crystal	symmetry	case	theory	remark	result	experiment
FeB	Pnma	(001) surface, 5.9 Å film	DFT-PBEsol	-	surface energy 3.2 J/m²	-
HfZrCN	R3m	neutral Hf vacancy, 28-atom cell	DFT-r2SCAN	-	density of states within about 0.4 eV of the Fermi level 0.164 states/eV per atom	-
CuAu-type CuInS$_2$	-	Cu-site Co (CoCu), substituted fraction x = 1/8	r2SCAN+rVV10	-	net spin moment of the cell 2.074 μB; largest spin moment on one atom 1.791 μB	-
Al$_4$As$_2$InP$_3$	Cm, No. 8	P-site Ge (GeP) (next to 4 Al), substituted fraction x = 1/9	PBE0	-	calculated gap between filled and empty levels 0.000 eV; net spin moment of the cell 0.999 μB; largest spin moment on one atom 0.168 μB	-
MnP-type NiSi(001) surface	-	5.5 Å thick	DFT-PBEsol	-	work function 4.3 eV	NiSi (Pnma): work function 4.84 eV (approximate value)
AsNbSi	P4/nmm, No. 129	-	DFT-PBE	-	density of states within about 0.4 eV of the Fermi level 0.230 states/eV per atom	-
GeO$_4$Zr	Cmmm, No. 65	-	rigid-ion Morse (force field)	without LO-TO splitting	top optical phonon 956 cm⁻¹	GeO4Zr (I41/a): highest zone-centre phonon 802 cm⁻¹ (powder, Raman spectroscopy)
AsCaFe$_2$P	I4mm, No. 107	-	DFT (LDA)	-	lattice constant a 3.827 Å; lattice constant c 9.858 Å; density 5.925 g/cm³; mean distance to the nearest neighbour 2.353 Å; shortest distance between two atoms 2.159 Å	-
Pd$_4$Sn$_4$Ti$_3$Zr	P-43m, No. 215	-	r2SCANh	-	calculated band gap 1.0 eV	-
Bi$_2$S$_6$SbY	Cm, No. 8	2D sheet, 1-layer slab	PET-OMAD-S+D3(BJ) (machine-learned potential)	-	cleavage energy 0.5 J/m²	-
RhRu$_3$(001) surface	Cmcm, No. 63	6.5 Å thick	DFT (LDA)	-	density of states within about 0.2 eV of the Fermi level 1.288 states/eV per atom	-
ordered W$_{0.5}$Mo$_{0.5}$Te$_2$	P-6m2, No. 187	Te-site Bi (BiTe) (next to 3 Mo), 25% Bi-doped	rev-vdW-DF2	-	lattice constant a 3.471 Å; lattice constant c 14.65 Å; mean distance from the doped site to its 3 nearest neighbours 2.961 Å; change in volume per atom 0.305 %	-
GeSi$_3$TiZr	C2, No. 5	-	DFT (LDA)	-	volume 15 Å³ per atom	-
ordered Si$_{0.5}$Ge$_{0.5}$	Cmc2$_1$, No. 36	-	DFT-PBE	doubtful	energy of mixing from Ge and Si in the P63/mmc structure 31.47 meV/atom	-
Hf$_5$NSi$_3$	P6$_3$/mcm, No. 193	Hf-site Ti (TiHf) (8-fold site), substituted fraction x = 1/20	DFT-PBE	-	density of states within about 0.4 eV of the Fermi level 0.385 states/eV per atom	-
orthorhombic MgN$_2$Si	Pna2$_1$, No. 33	-	DFT-PBEsol	-	energy of formation -1.3 eV per atom	-
Cu$_2$In$_2$SSe$_3$	C2, No. 5	Se-site Cl (ClSe) (site 1 of 2), 8.33% Cl-doped	DFT (LDA)	-	calculated gap between filled and empty levels 0.000 eV	-
As$_6$B$_5$Ga	Cm, No. 8	-	DFT (LDA)	-	calculated widest gap near the Fermi level 0.471 eV; calculated gap between filled and empty levels 0.471 eV	-
ordered Hf$_{0.5}$Ti$_{0.5}$O$_2$	-	(100)-oriented film, thickness of about 8 Å, with substitution of the outermost O by Se	DFT-r2SCAN	-	electron affinity 4.3 eV	-
Co$_2$Si$_2$VW(010) surface	Pmc2$_1$, No. 26	20.4 Å thick	DFT-r2SCAN	-	work function 4.5 eV	-
Al$_2$MnO$_4$ spinel	-	neutral Al vacancy defect (VAl), 28-atom simulation cell	DFT-PBEsol	doubtful	net spin moment of the cell 0.000 μB; largest spin moment on one atom 3.793 μB	-
HfO$_2$(100) surface	Pca2$_1$, No. 29	10.5 Å thick	DFT-PBE	-	surface energy 1.2 J/m²	-
gamma-TiCu	P4/nmm	(100) surface, 6.2 Å film	DFT-r2SCAN	doubtful: it includes the strain energy of another functional's geometry	surface energy 2.3 J/m²	-
FeS$_2$Se$_2$Ti$_2$(001) surface	C2/m, No. 12	10.5 Å thick	PET-OMat-S (machine-learned potential)	-	surface energy 1.1 J/m²	-